First-principles data

VTi3Si3Ge in Pm
functional: r2SCAN
density of states within about 0.2 eV of the Fermi level: 0.579 states/eV per atom

calcium copper titanium oxide in Im-3
functional: PBEsol
magnetic moment: 0.15 μB/atom

IrNi2PtGe2Si2 in Pm
functional: PBEsol
formation energy: -0.51 eV/atom

akimotoite (MgSiO3) in R-3, -3% biaxial strain in the (0001) plane
functional: r2SCAN
lattice constant a: 4.589 Å
lattice constant c: 13.72 Å
density: 3.998 g/cm³
mean distance to the nearest neighbour: 1.781 Å
shortest distance from Mg to its first shell of neighbours: 1.957 Å
longest distance from Mg to its first shell of neighbours: 2.131 Å
observed: unstrained MgSiO3 (ilmenite type, R-3): a = 4.728, c = 13.559 Å; unstrained MgSiO3 (ilmenite, R-3): density 3.807 g/cm³ (298 K)

WTa2 intermetallic in P-3m1
functional: LDA
lowest optical phonon at the zone centre (negative if imaginary): 125.8 cm⁻¹

WMoSb2 in P-6m2
functional: MACE-MPA-0 (machine-learned potential)
volume: 19.6 Å³/atom

IrCo3Si4 in R3, -1% uniaxial strain along [0001]
functional: SevenNet-0 (machine-learned potential)
lowest optical phonon at the zone centre (negative if imaginary): 123.6 cm⁻¹

Mg3Y2As4 (magnesium yttrium arsenide) in P-43m
functional: MACE-MPA-0 (machine-learned potential)
shear modulus (Hill average): 12.91 GPa
Young's modulus (Hill average): 35.73 GPa
elastic constant C11: 78.06 GPa
elastic constant C12: 38.15 GPa
elastic constant C44: 9.57 GPa
Poisson's ratio (Hill average): 0.384

Cs2CuAsCl6 in Fm-3m
functional: SevenNet-0 (machine-learned potential)
volume: 27.2 Å³/atom

AgCu5Sn2 intermetallic in Pm
functional: MS2
remark: doubtful: it includes the strain energy of another functional's geometry
formation energy: -0.01 eV/atom

InGaSe2 (indium gallium selenide), free-standing 2D crystal
functional: PBE+D3(BJ)
calculated band gap: 1.69 eV

B1 silver monochloride
functional: PBE
volume: 22.0 Å³/atom
observed: volume 21.33 Å³/atom (diffraction)

AuNaClI in Pmm2
functional: LDA+U
hole mass (harmonic mean over directions): 1.074 m_e

lanthanum iron oxide in R-3c, P = 3 GPa
functional: PBEsol
lattice constant a: 5.408 Å
lattice constant c: 13.02 Å
density: 7.336 g/cm³
mean distance to the nearest neighbour: 2.024 Å
shortest distance from Fe to another atom: 1.918 Å
observed: LaFeO3 (perovskite, Pnma) at ambient pressure: density 6.631 g/cm³ (from unit-cell volume)

vanadium dihydride in Fm-3m, using the TiH2 cell parameters
functional: PBEsol
bulk modulus: 99 GPa

Sr2TiSnO6 in I4/m, +3% uniaxial strain along [001]
functional: rigid-ion Morse (force field)
remark: doubtful
energy relative to the unstrained cell: 6.204 meV/atom
uniaxial stress, positive in tension: 4.971 GPa